First-principles data

[r²SCAN] Sr3IrO6 (space group P21/c): largest local moment = 1.19 Bohr magnetons, μ_0M_s = 0.00 T, energy of the lowest non-ferromagnetic order relative to the ferromagnetic state = -28 meV per magnetic atom
[r²SCAN] Mn3Co4Si (space group R-3m): largest local moment = 3.12 Bohr magnetons, μ_0M_s = 1.70 T, magnitude of the spin polarisation P at the Fermi energy = 100 %, energy of the lowest non-ferromagnetic order relative to the ferromagnetic state = 23 meV per magnetic atom
[r²SCAN] Fe3Si (space group Fm-3m): largest local moment = 2.65 Bohr magnetons, μ_0M_s = 1.72 T, energy of the lowest non-ferromagnetic order relative to the ferromagnetic state = 80 meV per magnetic atom [experimental value: ordered moment 2.2 μB (D0_3 (AlFe3 type), for Fe, 0 K, C site), saturation magnetisation 1.24 T]
[r²SCAN] FeNiAs4 (space group P21/c): largest local moment = 1.07 Bohr magnetons, μ_0M_s = 0.00 T, magnitude of the spin polarisation P at the Fermi energy = 0.00 %, energy of the lowest non-ferromagnetic order relative to the ferromagnetic state = -48 meV per magnetic atom
[r²SCAN+U] Ba5Cr5O14 (space group P-3m1): largest local moment = 2.33 Bohr magnetons, μ_0M_s = 0.00 T, energy of the lowest non-ferromagnetic order relative to the ferromagnetic state = -77 meV per magnetic atom [experimental value: ordered moment 0.9 μB (5-layer polytype, for Cr, 5 K, neutron powder diffraction)]
[r²SCAN] ScMn2SiC (space group Cmcm): largest local moment = 1.57 Bohr magnetons, μ_0M_s = 0.60 T, magnitude of the spin polarisation P at the Fermi energy = 6 %, energy of the lowest non-ferromagnetic order relative to the ferromagnetic state = 21 meV per magnetic atom
[r²SCAN] BaZnMoF7 (space group P21/c) (remark: the magnetic order is undecided): largest local moment = 1.66 Bohr magnetons, μ_0M_s = 0.00 T, energy of the lowest non-ferromagnetic order relative to the ferromagnetic state = 0.0 meV per magnetic atom
[r²SCAN] NaO3 (space group Imm2): largest local moment = 0.30 Bohr magnetons, μ_0M_s = 0.00 T, energy of the lowest non-ferromagnetic order relative to the ferromagnetic state = -6 meV per magnetic atom
[r²SCAN] U2Ga3Al (space group P63/mmc): largest local moment = 1.80 Bohr magnetons, μ_0M_s = 0.00 T, magnitude of the spin polarisation P at the Fermi energy = 0.00 %, energy of the lowest non-ferromagnetic order relative to the ferromagnetic state = -98 meV per magnetic atom
[r²SCAN] MnRh4In3 (space group P4/mmm): largest local moment = 4.12 Bohr magnetons, μ_0M_s = 0.43 T, magnitude of the spin polarisation P at the Fermi energy = 1 %, energy of the lowest non-ferromagnetic order relative to the ferromagnetic state = 27 meV per magnetic atom
[PBEsol] Sr3Ni7N4 (space group Immm) (remark: the magnetic order is undecided): largest local moment = 0.19 Bohr magnetons, μ_0M_s = 0.07 T, magnitude of the spin polarisation P at the Fermi energy = 43 %, energy of the lowest non-ferromagnetic order relative to the ferromagnetic state = 1 meV per magnetic atom
[PBEsol] Co4Be3B (space group P4/mmm) (remark: the magnetic order is undecided): largest local moment = 0.32 Bohr magnetons, μ_0M_s = 0.12 T, magnitude of the spin polarisation P at the Fermi energy = 43 %, energy of the lowest non-ferromagnetic order relative to the ferromagnetic state = 1 meV per magnetic atom
[r²SCAN] alpha-NaVO2 (remark: the magnetic order is undecided): largest local moment = 1.46 Bohr magnetons, μ_0M_s = 0.00 T [experimental value: NaVO2 (C2/m): ordered moment 0.98 μB (powder, for V)]
[r²SCAN+U] Li4FeSi2O7 (space group Cc) (remark: the magnetic order is undecided): largest local moment = 3.33 Bohr magnetons, μ_0M_s = 0.33 T, energy of the lowest non-ferromagnetic order relative to the ferromagnetic state = 0.0 meV per magnetic atom
[r²SCAN+U+rVV10] RbMoBr6 (space group R-3m) (remark: the magnetic order is undecided): largest local moment = 1.18 Bohr magnetons, μ_0M_s = 0.05 T, magnitude of the spin polarisation P at the Fermi energy = 96 %, energy of the lowest non-ferromagnetic order relative to the ferromagnetic state = 4 meV per magnetic atom
[r²SCAN] Gd3SbO3 (space group C2/m): largest local moment = 6.86 Bohr magnetons, μ_0M_s = 0.00 T, energy of the lowest non-ferromagnetic order relative to the ferromagnetic state = -9 meV per magnetic atom